TaOsAs (Pnma) by r2SCAN+rVV10 => E_f -0.19 eV atom⁻¹
PtSnO4 (C2/m), temperature: 300 by Boltzmann equation in PET-MAD, on a structure that the potential relaxed and DFT didn't => proportion of lattice thermal conductivity due to interband phonon tunnelling at 300 K (Boltzmann transport, machine-learned interatomic potential) 0.00 %, τ_4ph⁻¹/τ_tot⁻¹ for heat-carrying phonons at T = 300 K (machine-learned potential, Boltzmann equation) 6.0 %, phonon mean free path at 50% cumulative lattice thermal conductivity at 300 K (BTE, machine-learning potential) 134.5 nm, κ_lat (a axis, 300 K, MLIP-BTE) 10.29 W/(m·K), lattice thermal conductivity κb at 300 K from BTE calculations with an ML potential 53.92 W/(m·K), c-axis κ_lat at 300 K from Boltzmann transport with a machine-learned force field 17.26 W/(m·K)
bismuth tungstate (Aea2) by DFT-HSE06 (remark: without LO-TO splitting) => ω_max(Γ) 1007 cm^-1; vs expt.: Bi2WO6 (orthorhombic Aurivillius, Pca21): highest zone-centre phonon 816 cm⁻¹ (powder, 300 K, Raman)
MgZn4S5 (Imm2) by r2SCAN+rVV10 => modulus of rigidity 31 GPa, Young's modulus 82 GPa